When Na4GaCl5 (space group C2/m) (-1% biaxial strain in the (001) plane) is calculated with DFT (PBEsol), the cell volume per atom is 22.5 Å³ per atom.

We ran SCAN on TlLu₃C (space group Pm3̄m) and found that its cell volume per atom is 21.0 Å³ per atom.

When Se (selenium) (space group R3̄m) is calculated with vdW-DF3-opt1, the cell volume per atom is 25.2 Å³ per atom. Measurements on Se (P21/c) find a volume of 30.13 Å³/atom (diffraction).

We ran r2SCAN meta-GGA on SrAuSn2 (space group Cmcm) (-2% uniaxial strain along [100]) and found that its cell volume per atom is 27.4 Å³ per atom.

When tetragonal perovskite strontium stannate (3 GPa) is calculated with rigid-ion Morse (force field), the cell volume per atom is 13.1 Å³ per atom. Experimentally, SrSnO3 (Pnma) at ambient pressure has a volume of 13.07 Å³/atom (diffraction).

When Heusler TiRu2Ga (space group Fm-3m) is calculated with HSE06 hybrid DFT, the cell volume per atom is 13.8 Å³ per atom.

We ran vdW-DF-cx on InCuCo₃Sb (space group P3m1) and found that its cell volume per atom is 13.8 Å³ per atom.

When TiCr₂AlC₂ (chromium titanium aluminum carbide) (space group P6₃/mmc) (10 GPa) is calculated with SevenNet-0 (machine-learned potential), the cell volume per atom is 10.5 Å³ per atom.

We ran HSE06 hybrid DFT on In₅P₂As₃ (space group I4̄m2) and found that its cell volume per atom is 27.3 Å³ per atom.

When NpFe2Si2 (space group I4/mmm) is calculated with DFT (PBEsol), the cell volume per atom is 14.2 Å³ per atom.

When CsHI₂ (space group I4/mcm) (uniaxially strained by -1% along [100]) is calculated with DFT (PBEsol), the cell volume per atom is 40.5 Å³ per atom.

We ran r2SCAN meta-GGA on calcium ferrite-type CaAl₂O₄ (space group Pnma) (16 GPa) and found that its cell volume per atom is 8.8 Å³ per atom. When CaAl2O4 (P21/c) at ambient pressure is measured, the volume is 12.73 Å³/atom (diffraction).

We ran HSE06 hybrid DFT on Hf2Ge (space group I4/mcm) (+1.6% biaxial strain in the (110) plane) and found that its cell volume per atom is 19.7 Å³ per atom.

We ran rigid-ion Morse (force field) on TiSiO₄ (titanium orthosilicate) (space group Pmmm) ((001)-plane biaxial strain: -3%) and found that its cell volume per atom is 9.0 Å³ per atom.

When Ge₂C₃ (space group Imma) is calculated with r²SCAN+D3(BJ)-ATM, the cell volume per atom is 12.3 Å³ per atom.

We ran DFT (PBEsol) on α-Ga₄GeO₈ (space group C2/m) (uniaxially strained by +1.5% along [010]) and found that its cell volume per atom is 11.0 Å³ per atom. Experimentally, unstrained Ga4GeO8 (C2/m) has a volume of 10.84 Å³/atom (diffraction).

We ran SevenNet-l3i5 (machine-learned potential) on Al₂MgTe₄ (space group I422) (4 GPa) and found that its cell volume per atom is 26.9 Å³ per atom.

We ran PET-OMat-S (machine-learned potential) on PdUAs₂ (space group P4/nmm) and found that its cell volume per atom is 19.0 Å³ per atom.

When Nb5Ir7 (space group Pmm2) (+1.2% uniaxial strain along [010]) is calculated with CHGNet 0.3.0 (machine-learned potential), the cell volume per atom is 16.1 Å³ per atom.

We ran rVV10 on C₆Al₂Cl₁₀N₂S₄ (space group P1̄) (uniaxially strained by +1% along [001]) and found that its cell volume per atom is 21.6 Å³ per atom. Experiment gives unstrained C6Al2Cl10N2S4 (P-1) a volume of 22.63 Å³/atom (293 K, diffraction).

We ran MACE-MPA-0 (machine-learned potential) on In₂Ga₃N₄Sb (space group Cm) and found that its cell volume per atom is 16.0 Å³ per atom.

When Mg3MoO6 (space group C2/m) is calculated with r2SCAN meta-GGA, the cell volume per atom is 10.5 Å³ per atom.

We ran MACE-MPA-0 (machine-learned potential) on CsNaZn3O4 (space group Cm) and found that its cell volume per atom is 15.0 Å³ per atom.

When HgZn₃Pt₄Zr₈ (space group Immm) is calculated with DFT (PBEsol), the cell volume per atom is 18.1 Å³ per atom.

When NbLu₂LaO₇ (space group Cmcm) is calculated with r2SCAN meta-GGA, the cell volume per atom is 13.3 Å³ per atom.

When Ni2In (space group Cmcm) (+1.5% uniaxial strain along [100]) is calculated with DFT (PBEsol), the cell volume per atom is 13.4 Å³ per atom. In experiments on unstrained Ni2In (P63/mmc), the volume is 12.97 Å³/atom (diffraction).

We ran DFT (PBEsol) on Cu₃AsS₄ (space group P4̄3m) (uniaxially strained by +3% along [001]) and found that its cell volume per atom is 18.0 Å³ per atom. Experimentally, unstrained Cu3AsS4 (Pmn21) has a volume of 18.27 Å³/atom (diffraction).

When BaTiSe₃ (barium titanium selenide) (space group P4mm) is calculated with AM05, the cell volume per atom is 25.7 Å³ per atom.

We ran r2SCAN meta-GGA on Ti₂P₂O₉ (space group P2₁/c) (uniaxially strained by +0.8% along [010]) and found that its cell volume per atom is 15.2 Å³ per atom. When unstrained Ti2P2O9 (P-1) is measured, the volume is 14.88 Å³/atom (diffraction).

We ran r2SCAN meta-GGA on Al₂Ag₃Sr (space group P6/mmm) (uniaxially strained by +3% along [0001]) and found that its cell volume per atom is 20.9 Å³ per atom.

We ran DFT (PBEsol) on GaAu₂Zn (space group P6₃/mmc) and found that its cell volume per atom is 17.0 Å³ per atom.

When Ni6Ga2In (space group C2/m) is calculated with DFT (PBEsol), the cell volume per atom is 12.1 Å³ per atom.